DFT results

With DFT-HSE06, we obtain for theta-MnN (I4/mmm) (-1.5% uniaxial strain along [110]) a N(E) within ~0.4 eV of EF of 0.203 states/eV per atom, a largest single-site spin moment (m_max) of 3.732 Bohr magnetons, a strain energy per atom of 2.129 meV atom⁻¹ and a σ (uniaxial, tension positive) of -4.140 GPa. When unstrained MnN (theta-MnN, tetragonally distorted NaCl type, I4/mmm) is measured, the ordered moment is 3.3 μB (for Mn, 300 K, neutron powder diffraction).
Calculations on GaAs (I4mm) with GAM yield a calculated bandgap energy of 0.00 eV. In experiments on GaAs (sphalerite, F-43m), the band gap is 1.43 eV (at Γ).